crystal, space group, system, functional, remark, result, expt.
TaLuLa2O7, Cmmm, -, HSE06, -, theoretical band gap 4.44 eV, -
cubic lead hafnate, -, started as Pmmm, revTPSS, -, volume 14.0 A^3/atom, PbHfO3 (Pbam): volume = 14.12 Å³/atom (diffraction)
Sn3HfO8, P2/m, +1.2% biaxial strain in the (001) plane, PBE0@PBE, -, theoretical smallest direct gap 3.985 eV, -
CoFe, Pm-3m, -, PBEsol, -, magnetic moment per atom 2.21 μ_B/atom, saturation moment per atom = 2.42 μB (ordered alloy)
CrTi6C4Si, P-6m2, -, PET-OMat-S (machine-learned potential), -, G_VRH 107.6 GPa; Young's modulus (Voigt–Reuss–Hill average) 273.7 GPa; c11 347.8 GPa; c12 118.4 GPa; c13 124.0 GPa; c33 372.6 GPa, -
erlichmanite (osmium disulfide), -, -, vdW-DF, -, G_VRH 124.5 GPa; Young's modulus (Voigt–Reuss–Hill average) 298.6 GPa; c11 393.1 GPa; c12 51.27 GPa; c44 100.6 GPa; Poisson's ratio (Hill) 0.199, -
hafnium silicate, P2_1, -3% biaxial strain in the (001) plane, PBE, doubtful: it includes the strain energy of another functional's geometry, E(ε) − E(0) 6.129 meV atom⁻¹, -
vanadium(III) oxychloride, -, "sheet, -1% biaxial strain in its plane", r2SCAN+rVV10, -, ionization potential (IP) 5.72 eV, -
NaCl-type zinc sulfide, -, -, r²SCAN, -, total energy with respect to the R3m structure (form 1) 312.7 meV atom⁻¹, -
WNbCO, Pmma, -, PET-MAD-S 1.6 (machine-learned potential), -, volume 11.1 A^3/atom, -
AlIn6P5As2, R3m, -1.5% biaxial strain in the (0001) plane, PBEsol, -, hole effective mass (harmonic mean over directions) 0.109 m0; E(ε) − E(0) 5.257 meV atom⁻¹; mean in-plane stress (negative in compression) -2.142 GPa, -
GePbC2, P3m1, -, LDA, -, mean density of states in a window of roughly ±0.2 eV centred on E_F 0.243 states/eV per atom; mean Fermi velocity ⟨v_F⟩ 5.311 10⁵ m/s, -
Ge3C, C2/m, -, PET-MAD-S 1.6 (machine-learned potential), -, softest optical mode frequency at q = 0 (negative if unstable) 47.85 cm⁻¹, -
PbLi, Pmmn, -, PET-MAD-S 1.6 (machine-learned potential), -, volume 23.5 A^3/atom, PbLi (R-3m): volume = 22.21 Å³/atom (diffraction)
AlScN2, P4/mmm, "+2.4% biaxial strain in the (100) plane, other dimensions held", GW (G0W0@LDA), -, theoretical smallest direct gap 1.736 eV, -
CoMn, Pm-3m, -1.5% biaxial strain in the (111) plane, MEAM (force field), -, volume 11.2 A^3/atom, -
InBP2, R3, -, LDA, -, mean density of states in a window of roughly ±0.4 eV centred on E_F 0.167 states/eV per atom, -
WGeO4, P2_13, -, revPBE, doubtful: it includes the strain energy of another functional's geometry, ΔH_f -1.68 eV/atom, -
In2Te5, I4/m, +0.75% uniaxial strain along [001], LDA, -, E(ε) − E(0) 0.313 meV atom⁻¹; σ_uniaxial (tensile > 0) 0.407 GPa, -
GeSi5, I-4m2, -, AM05, without LO-TO splitting, ω_max(Γ) 504 cm⁻¹, -
SnPb4Se4Te, R3m, -2.25% biaxial strain in the (0001) plane, rev-vdW-DF2, -, volume 29.3 A^3/atom, -
wurtzite zinc selenide, P6_3mc, -, Stillinger-Weber (force field), -, volume 22.8 A^3/atom, volume = 22.39 Å³/atom (diffraction)
GeSi2, Imm2, at 0.5 GPa, PBEsol, -, softest optical mode frequency at q = 0 (negative if unstable) 96.41 cm⁻¹, -
Sn2ZnNi, P-3m1, at 7.5 GPa, r²SCAN, -, theoretical band gap 0.00 eV, -
AlBi2ScO6, R3, +3% biaxial strain in the (0001) plane, PBE, doubtful, c-axis lattice parameter 13.96 Å; ε_⊥ (normal to the (0001) plane) -0.884 %, -
CdI2-type magnesium bromide, -, "+1% biaxial strain in the (0001) plane, other dimensions held", r²SCAN, -, theoretical band gap 4.97 eV, unstrained MgBr2 (P-3m1): band gap = 8.2 eV
Hf2Zr5N7, C2/m, C2/m order with 33% unlike pairs, PBEsol, -, mean density of states in a window of roughly ±0.4 eV centred on E_F 0.315 states/eV per atom; total energy with respect to the C2/m configuration with 38% unlike-atom pairs 2.369 meV atom⁻¹, -
gamma-Nb4N3, I4/mmm, -2.4% biaxial strain in the (001) plane, PET-OMat-S (machine-learned potential), -, E(ε) − E(0) 30.25 meV atom⁻¹; mean in-plane stress (negative in compression) -17.39 GPa, -
MgScGaO4, R3m, +1.5% uniaxial strain along [0001], PBE, -, average electron effective mass 0.41 m0, -
W3VGe2Si6, Cm, +1% biaxial strain in the (100) plane, PBEsol, -, mean density of states in a window of roughly ±0.4 eV centred on E_F 0.265 states/eV per atom; E(ε) − E(0) 3.786 meV atom⁻¹; mean in-plane stress (negative in compression) 4.514 GPa, -
VInMg2O6, Cc, -, PBEsol0, -, theoretical smallest direct gap 4.306 eV, -
Ti3ZrO8, P-4m2, at 12 GPa, SevenNet-0 (machine-learned potential), -, volume 11.8 A^3/atom, -